According to GGA-PBEsol, YSeF (space group P-6m2, No. 187) has a C13 of 44.46 GPa, a C33 of 165.5 GPa, a C44 of 48.18 GPa, a VRH Poisson's ratio of 0.283, a polycrystalline P-wave velocity of 5.373 km s⁻¹ and a polycrystalline transverse sound velocity of 2.956 km s⁻¹. According to GGA-PBEsol, CaO2 (space group C2/c, No. 15) (-4.5% equibiaxial strain in (001), other strain components zero) has a ΔE vs. the undeformed cell of 44.21 meV per atom and a mean in-plane stress σ∥ (positive = tensile) of -13.72 GPa. At the r2SCAN meta-GGA level, BaMg2Zn (space group R3m) shows a bulk resistivity × MFP, basal plane of 15.46 10⁻¹⁶ Ω m² and a ρλ along the c-axis of 33.87 10⁻¹⁶ Ω m². According to r²SCANh, NaAsSe2 (space group R-3m, No. 166) has a computed band gap of 1.4 eV. Measurements on NaAsSe2 (Pc) find an optical gap of 1.87 eV (roughly, from a Tauc plot that assumes a direct gap, at room temperature, by diffuse reflectance, on a powder). According to r²SCAN+SOC, Sc2ZrPd3 (space group P4/mmm, No. 123) has an enthalpy of formation of -0.8 eV per atom. At the r2SCAN meta-GGA level, ZnCd2Al2S6 (space group P1, No. 1) (in the unit cell of ZnCd2Al2Se6) shows a ⟨dNN⟩ of 2.342 angstrom and an average first-shell bond length around the S site of 2.462 angstrom. At the DFT-LDA level, Ga7P3Bi2Sb2 (space group R3m) (on the lattice of In7P3Bi2Sb2) shows an average DOS within approximately ±0.4 eV of the Fermi level of 0.180 states/eV per atom. At the GFN1-xTB (tight binding) level, Pb5Se3Te2 (space group Immm) shows a lowest Γ-point phonon frequency excluding acoustic modes (imaginary reported as negative) of -77.06 cm⁻¹. At the EAM (force field) level, Pd2Ag2Al (space group I4/mmm, No. 139) (remark: doubtful: it relaxed to a cell whose proportions differ from the given one's by over 8%) shows a C44 of 52.93 GPa, a VRH Poisson's ratio of 0.358, a polycrystalline P-wave velocity of 4.334 km s⁻¹, a polycrystalline transverse sound velocity of 2.040 km s⁻¹ and an elastic Debye temperature θD of 271.7 K. According to GGA-PBEsol, TiNb2TaC4 (space group Pmmm) (remark: without LO-TO splitting) has an ω_max(Γ) of 662 cm⁻¹. According to GGA-PBEsol, ordered Si0.5Ge0.5O2 (space group Pnc2, No. 30) has a lowest Γ-point phonon frequency excluding acoustic modes (imaginary reported as negative) of 231.8 cm⁻¹, a κl,avg (300 K) of 26.42 W/mK and a mean phonon thermal conductivity κph at 300 K, excluding phonon-isotope scattering of 27.38 W/mK. At the DFT-LDA level, ordered Cd0.5Hg0.5Te (space group P-4m2, No. 115) shows a volume per atom of 33 Å3/atom. According to r2SCAN meta-GGA, antiperovskite Ni3ZnC (+1.6% equibiaxial strain in (001)) has a volume per atom of 11 Å3/atom. According to PET-OMat-S (machine-learned potential), HfAuCuZn (space group F-43m) has a lowest Γ-point phonon frequency excluding acoustic modes (imaginary reported as negative) of 102.0 cm⁻¹. According to HISS, BaCu2BP (space group I4mm, No. 107) has a computed band gap of 0.0 eV. According to r2SCAN meta-GGA, MgTiCuPt (space group F-43m, No. 216) has an EPC constant λ of 0.523 and a mean free path le of conduction electrons at 300 K of 2.922 nm.